DFT results

HF/trifluoroacetic acid at 210 °C and 7000 Pa; PySCF (B3LYP, small basis) (remark: the pressure is the additive's, beside 1,000 Pa of HF); transition-state energy with the helper on nitride: -0.44 eV; fractional contribution of the additive to the nitride etch rate: 0.97; log₁₀[ER_nitride/(nm/min)]: -1.09; common logarithm of the selectivity for the nitride: 3.66
K2SrBr3Cl (space group Pnnm); DFT-HSE06; calculated direct band gap: 5.56 eV
(H + Br)/Si(111) at coverages θ_H = 2/3 and θ_Br = 1/3; DFT-PBEsol (remark: counted from the hydrogen-terminated face); change in surface stress: 0.0765 N/m
Tl2CdO2Cl4 (space group C2/m, no. 12); DFT-HSE06; calculated direct band gap: 2.86 eV
LuRh2Sb (space group Fm-3m, no. 225); DFT-r2SCAN; magnetic moment: 0.00 μB/atom
ZrGeTe3 (space group R-3, no. 148); r2SCAN+rVV10; volume per atom: 30.7 Å3/atom
L12 TiPt3 (space group Pm-3m, no. 221); DFT-PBEsol; volume per atom: 14.8 Å3/atom [observed: volume = 14.80 Å³/atom (diffraction)]
Li2MgTi2N4 (space group R3m, no. 160); DFT-r2SCAN; ρ_calc: 3.60 g/cc; energy relative to competing phases: 158 meV atom⁻¹; crystal binding energy relative to isolated atoms: 4.94 eV per atom
Hf2WB6 (space group R-3m, no. 166); DFT-r2SCAN; volume per atom: 9.4 Å3/atom
PbMn6O12 (space group I4/m); a learned potential, on a structure that the potential relaxed and DFT didn't; mean atomic volume of the structure optimised with a machine-learned potential and not with DFT: 10.64 Å3/atom; ΔEf with both energy and relaxation from an ML potential instead of DFT: -1.855 eV per atom; ML-potential decomposition energy (negative if stable, structure relaxed by the potential and not by DFT): -7 meV atom⁻¹
Mg2Rh2PdSn4 (space group P3m1); DFT-r2SCAN; magnetic moment: 0.00 μB/atom
PbZrW2S6 (space group P63/m, no. 176); DFT-r2SCAN; formation energy from the elements: -1.03 eV per atom
CaAl4O7 (space group C2/c, no. 15); DFT-r2SCAN; volume per atom: 12.4 Å3/atom [observed: volume = 12.43 Å³/atom (diffraction)]
Be3Te2I2 (space group P-4m2); r2SCAN+rVV10; volume per atom: 25.9 Å3/atom
SiGe:Ga (25% Ge, N_Ga = 10^20.11 cm⁻³, T_growth = 600 °C); our DFT code (r2SCAN); log10 of the free hole concentration p in cm⁻³: 20.11; acceptor level above the valence band maximum: 0.0320 eV; dopant supersaturation: 0.0754 eV
UAl4 (space group I4/mmm, no. 139); DFT-r2SCAN; highest magnetic moment on any atom: 2.56 μ_B; μ_0M_s: 0.00 T; unsigned degree of spin polarisation at EF: 0.0 %; energy of the lowest non-ferromagnetic order relative to the ferromagnetic state: -17 meV per magnetic atom
LaAlSi (space group I41md, no. 109); DFT-r2SCAN; ρ_calc: 4.68 g/cc; energy relative to competing phases: -56 meV atom⁻¹; crystal binding energy relative to isolated atoms: 4.81 eV per atom; electronic DOS g(EF): 0.11 per eV per atom
Ni-doped Ti Σ7(21-30) GB; our DFT code (PBE); interface separation work (W_sep): 3.34 J/m^2; energy change on solute segregation: -0.911 eV per solute; segregation energy of the least strongly bound solute atom: -0.911 eV; excess volume per GB area ΔV/A: 0.289 Å
Ca3(CN2)S2 (space group P-3m1, no. 164); r2SCAN+U, scaled to measurement; photoluminescence (PL) emission energy of divalent manganese from r2SCAN with a Hubbard U correction: 2.07 eV
NiInGe (space group R-3m); DFT-r2SCAN; ρ_calc: 7.90 g/cc; energy relative to competing phases: 35 meV atom⁻¹; crystal binding energy relative to isolated atoms: 3.80 eV per atom; electronic DOS g(EF): 0.34 per eV per atom
Pd4PtSnP (space group P4/mmm, no. 123), (111) face; learned potential, on a structure that it relaxed and DFT didn't; adsorption energy of atomic carbon with the structure optimized and evaluated by a machine-learning potential: 2.14 eV; E_ads(CH3) from MLIP relaxation: -0.19 eV; ΔE_ads(C) − ΔE_ads(CH3) (MLIP energies, MLIP-relaxed geometry): 2.33 eV
CdGa2S4 (space group I-42m, no. 121); r2SCAN+rVV10; magnetic moment: 0.00 μB/atom
CuFe2S6 (space group P21/c); r2SCAN+rVV10 (remark: the magnetic order is undecided); highest magnetic moment on any atom: 0.13 μ_B; μ_0M_s: 0.04 T; unsigned degree of spin polarisation at EF: 22 %; energy of the lowest non-ferromagnetic order relative to the ferromagnetic state: 3 meV per magnetic atom
YAgTe2 (space group P3m1, no. 156); DFT-r2SCAN; volume per atom: 31.9 Å3/atom